DFT results

* LaSb2 in Cmmm: r²SCAN-L (remark: doubtful: it includes the strain energy of another functional's geometry) energy of formation -0.92 eV/atom; vs measured: LaSb2 (Cmce): formation enthalpy -276 kJ/mol (300 K, direct-reaction isoperibol calorimetry)
* HgMn6Te7 in I-4m2, tetragonal: DFT-r2SCAN energy of formation -0.50 eV/atom
* Ag2In5 in C2/m, monoclinic: RPA@r²SCAN (remark: doubtful: it includes the strain energy of another functional's geometry) energy of formation 0.03 eV/atom
* Zr4RuAu in P4/mmm: DFT-PBEsol energy of formation -0.43 eV/atom
* Ag2Cs3KSb2 in Pm, monoclinic: TPSS energy of formation -0.36 eV/atom
* Ge7Si2Sn7 in P3m1, trigonal: DFT-r2SCAN energy of formation 0.07 eV/atom
* CuEuHS in P4/nmm, tetragonal: DFT-PBEsol energy of formation -0.92 eV/atom
* HfZrMo2O10 in P-1: DFT-r2SCAN energy of formation -2.72 eV/atom
* CoGeIrMn in F-43m, cubic: DFT-HSE06 energy of formation -0.47 eV/atom
* I4Li2Mg in Cmmm, orthorhombic: DFT-HSE06 energy of formation -1.34 eV/atom
* AlGaN3Sc in P3m1, trigonal: MACE-MPA-0+D3(BJ) (machine-learned potential) energy of formation -1.20 eV/atom
* NiIn5 in I4/mcm: MACE-MPA-0 (machine-learned potential) energy of formation -0.01 eV/atom
* LiRhSe2 in R-3m: DFT (LDA) energy of formation -0.70 eV/atom
* CdO3Zn2 in P3m1, trigonal: DFT-HSE06 energy of formation -1.33 eV/atom
* AuF6Ti in Fm-3m, cubic: DFT-r2SCAN energy of formation -2.53 eV/atom
* Ag2CuInLa4 in R-3m, rhombohedral: PET-MAD-S 1.6 (machine-learned potential) energy of formation -0.33 eV/atom
* NpRh2Ge2 in I4/mmm: DFT (LDA) energy of formation -0.41 eV/atom
* C14H18Cu2Cl4N2 in C2/m: r²SCAN+D3(BJ) energy of formation -0.20 eV/atom
* WSn2S4Se2 in P-1, P-1 order: rVV10 energy of formation -0.45 eV/atom
* CoRh in R-3m, rhombohedral: DFT-r2SCAN (remark: doubtful: it includes the strain energy of another functional's geometry) energy of formation 0.04 eV/atom
* SrZrBiSbO8 in Cm: DFT-HSE06 energy of formation -1.95 eV/atom
* Sr2AuAl in Amm2: rev-vdW-DF2 energy of formation -0.50 eV/atom
* Cu4CoSn2S7 in C2: rSCAN (remark: not the ground state; doubtful: it includes the strain energy of another functional's geometry) energy of formation -0.45 eV/atom
* Li7Nb in Fm-3m, cubic: SCAN (remark: doubtful: it includes the strain energy of another functional's geometry) energy of formation 0.46 eV/atom
* GeMnSc in Pnma, orthorhombic: DFT-PBEsol (remark: not the ground state) energy of formation -0.57 eV/atom
* As2BaPt in Cmcm, orthorhombic: AM05 (remark: doubtful: it includes the strain energy of another functional's geometry) energy of formation -0.87 eV/atom
* AlPbZnZr in Pmmm, orthorhombic: PET-OMat-S (machine-learned potential) energy of formation -0.12 eV/atom
* C18H10Cl2O2Se2 in P-1: DFT (LDA) (remark: doubtful: it includes the strain energy of another functional's geometry) energy of formation -0.10 eV/atom
* InSbTe2 in R3m, rhombohedral: rVV10 energy of formation -0.15 eV/atom
* GaMg2Zr in I4/mmm, tetragonal: RPA@r²SCAN energy of formation -0.12 eV/atom
* GeIn2 in Fm-3m, cubic: DFT-PBEsol energy of formation 0.11 eV/atom
* Ga6TeSe2S3 in P3m1: r²SCAN+D4 energy of formation -0.66 eV/atom